First-principles data

* chalcopyrite BeSiN₂, P = 10 GPa: PBEsol V/N 8.1 Å3/atom; vs measured: BeSiN2 (Pna21) at ambient pressure: volume 8.36 Å³/atom (diffraction)
* PbCu₂Y [No. 225]: LDA V/N 17.8 Å3/atom
* Au₂Rb₆IBr₃ [No. 5]: r2SCAN V/N 43.3 Å3/atom
* MgCaGe [No. 129]: HSEsol V/N 23.2 Å3/atom
* zinc-blende BP [F-43m]: BLYP V/N 12.1 Å3/atom; vs measured: volume 11.77 Å³/atom (diffraction)
* ZnB₂O₄ [No. 15]: HSE06 V/N 8.3 Å3/atom
* InAlB2N4 [Pm], -2.25% uniaxial strain along [001]: r2SCAN V/N 9.0 Å3/atom
* InAgSr [No. 44], -0.75% biaxial strain parallel to (001): r²SCAN+rVV10 V/N 26.8 Å3/atom
* Mg₂SrAs₂O₈ [No. 148]: PBEsol+D3(BJ) V/N 11.7 Å3/atom
* TeSeO6 [R32], 2 + 2 superlattice: PBEsol V/N 10.7 Å3/atom
* ZnHgBeS₃ [No. 44], -0.75% biaxial strain parallel to (100): r2SCAN V/N 19.4 Å3/atom
* Ba2In2O5 [Ima2]: MS-B86bl V/N 17.5 Å3/atom; vs measured: volume 16.97 Å³/atom (diffraction)